Calculated properties

Task: estimate the SevenNet-0 (machine-learned potential) result for Co<sub>6</sub>Cd<sub>2</sub>CN in P4/mmm.
Answer: volume 11 Å3/atom

Q: What does PBEsol give for ZrCuSi2 in P4/nmm (-2% biaxial strain in the (001) plane)?
A: The volume is 15 Å3/atom.

Task: estimate the LDA result for Na<sub>2</sub>PdH<sub>4</sub> in I4/mmm.
Answer: volume 12 Å3/atom

Q: What does MACE-MPA-0 (machine-learned potential) give for In5P3As2 in I-4m2 (+1% uniaxial strain along [100])?
A: The volume is 28 Å3/atom.

As measured, As2Te3 (C2/m) has a volume of 28.25 Å³/atom (diffraction).
Q: What does r2SCAN+D4 give for α-As2Te3 in C2/m?
A: The volume is 29 Å3/atom.

Q: What does SevenNet-l3i5+D3(BJ) (machine-learned potential) give for Mo<sub>4</sub>S<sub>4</sub>SeTe<sub>3</sub> in Cm ((100) plane strained biaxially by +0.8%)?
A: The volume is 20 Å3/atom.

As measured, unstrained PtGa2 (Fm-3m) has a volume of 17.21 Å³/atom (diffraction).
Task: estimate the PBE result for CaF2-type PtGa<sub>2</sub> ((001) plane strained biaxially by +0.8%).
Answer: volume 18 Å3/atom

Task: estimate the PBE result for SrCdF4 in P4/mmm.
Answer: volume 15 Å3/atom

Experimentally, unstrained MoN (P63mc) has a volume of 10.01 Å³/atom (diffraction).
Task: estimate the PBE result for molybdenum mononitride in P6<sub>3</sub>/mmc ((10-10) plane strained biaxially by +1.6%).
Answer: volume 10 Å3/atom

Task: estimate the r2SCAN result for Ga<sub>4</sub>P<sub>2</sub>AsSb in R3m.
Answer: volume 23 Å3/atom

In the lab, RbAgO (I-4m2) shows a volume of 24.55 Å³/atom (diffraction).
Q: What does revPBE+D3(BJ) give for RbAgO in P4/nmm?
A: The volume is 26 Å3/atom.

When unstrained AsI3 (R-3) is measured, the volume is 40.19 Å³/atom (diffraction).
Q: What does CHGNet 0.3.0+D3(BJ) (machine-learned potential) give for arsenic triiodide in R-3 (uniaxial strain ε = +1.6% along [1-100])?
A: The volume is 37 Å3/atom.

Q: What does revPBE+D3(BJ) give for Sr3CdF8 in Pm-3m?
A: The volume is 16 Å3/atom.

Task: estimate the PBE result for CuAu-ordered GaAlN<sub>2</sub>.
Answer: volume 11 Å3/atom

Q: What does PBEsol give for ZnMnTe<sub>2</sub> in Pmmm?
A: The volume is 23 Å3/atom.

Q: What does PET-OMAD-S (machine-learned potential) give for Ba<sub>2</sub>BiTaO<sub>6</sub> in C2/m ((001) plane strained biaxially by +1%)?
A: The volume is 16 Å3/atom.